Calculated properties

formula & space group & system & measured & theory & result \\
\hline
löllingite (iron diarsenide) & - & Co at the Fe position, 1/8 substitution & - & DFT-PBEsol & lattice constant a 5.232 Å; lattice constant b 5.900 Å; lattice constant c 2.857 Å; mean distance from the doped site to its 6 nearest neighbours 2.351 Å; change in volume per atom 0.270 % \\
monoclinic PtPdGeSi & No. 11 & - & - & DFT-PBEsol & lattice constant a 5.616 Å; lattice constant b 3.609 Å; lattice constant c 6.078 Å \\
tetragonal indium gallium yttrium nitride InGa$_{6}$YN$_{8}$ & No. 111 & - & - & DFT-PBE & lattice constant a 4.705 Å; lattice constant c 9.410 Å \\
CaGa2 & P63/mmc & - & a = 4.471, c = 7.392 Å (Guinier powder XRD) & DFT-PBE & lattice constant a 4.503 Å; lattice constant c 7.374 Å; density 4.604 g/cm³; mean distance to the nearest neighbour 2.789 Å; shortest distance between two atoms 2.676 Å \\
GeFe2O4 & I41/amd & Al substituting for Ge, 1 in 4 & - & DFT (LDA) & lattice constant a 5.826 Å; lattice constant c 8.239 Å; mean distance from the doped site to its 4 nearest neighbours 1.770 Å; change in volume per atom -0.758 % \\
rhombohedral lanthanum gallium aluminum oxide La$_{2}$GaAlO$_{6}$ & No. 148 & Ca at the La position, 1/6 substitution & - & DFT-PBE & lattice constant a 5.496 Å; lattice constant c 13.27 Å; mean distance from the doped site to its 3 nearest neighbours 2.392 Å; change in volume per atom -0.745 % \\
monoclinic Co$_{2}$GeSi & No. 4 & - & - & DFT-r2SCAN & lattice constant a 4.484 Å; lattice constant b 4.477 Å; lattice constant c 8.967 Å; β of the conventional cell 90.14 ° \\
monoclinic PdNiGeSi & No. 11 & - & - & DFT-PBEsol & lattice constant a 5.411 Å; lattice constant b 3.428 Å; lattice constant c 5.989 Å \\
NbMoS4 & P-3m1 & As substituting for S (site 4 of 4), 12.5% As & - & r²SCAN+D3(BJ) & lattice constant a 3.259 Å; lattice constant c 24.43 Å; mean distance from the doped site to its 3 nearest neighbours 2.582 Å; change in volume per atom 0.599 % \\
rock-salt aluminum arsenide & No. 225 & - & AlAs (zincblende, F-43m): density = 3.76 g/cm³ & DFT-PBE & lattice constant a 5.309 Å; density 4.522 g/cm³; mean distance to the nearest neighbour 2.655 Å; mean distance from Al to its 6 nearest neighbours 2.655 Å \\
Sb2SSeTe & R3m & Cl substituting for S, under -1.5% of biaxial strain in the (0001) plane, 1 in 7 & - & PBE+D3(BJ) & lattice constant a 3.997 Å; lattice constant c 28.99 Å; mean distance from the doped site to its 6 nearest neighbours 3.013 Å; change in volume per atom 1.048 % \\
Mg4TeSe3 & R3m & Br substituting for Se (site 1 of 3), under -3% of biaxial strain in the (0001) plane (on the ordered crystal's own axes), 1 in 12 & - & DFT-PBE & lattice constant a 4.197 Å; lattice constant c 43.99 Å; mean distance from the doped site to its 4 nearest neighbours 2.784 Å; change in volume per atom 1.230 % \\
trigonal titanium niobium aluminum carbide Ti$_{3}$NbAl$_{2}$C$_{2}$ & No. 156 & - & - & DFT-PBE & lattice constant a 3.071 Å; lattice constant c 13.84 Å \\
LuNi2B2C & I4/mmm & Ag substituting for Ni, 1 in 10 & - & DFT-PBE & lattice constant a 3.498 Å; lattice constant c 10.68 Å; mean distance from the doped site to its 4 nearest neighbours 2.271 Å; change in volume per atom 2.781 % \\
orthorhombic B$_{5}$P$_{3}$As$_{2}$ & No. 44 & Se at the P position (site 2 of 2), 1/9 substitution & - & DFT-r2SCAN & lattice constant a 3.300 Å; lattice constant b 16.41 Å; lattice constant c 4.651 Å; mean distance from the doped site to its 4 nearest neighbours 2.122 Å; change in volume per atom 1.316 % \\
tetragonal intermetallic W$_{2}$PtAl$_{5}$ & No. 123 & Zn at the Al position (next to 8 Al and 4 W), 1/20 substitution & - & DFT-PBEsol & lattice constant a 3.831 Å; lattice constant c 8.175 Å; mean distance from the doped site to its 12 nearest neighbours 2.795 Å; change in volume per atom -0.241 % \\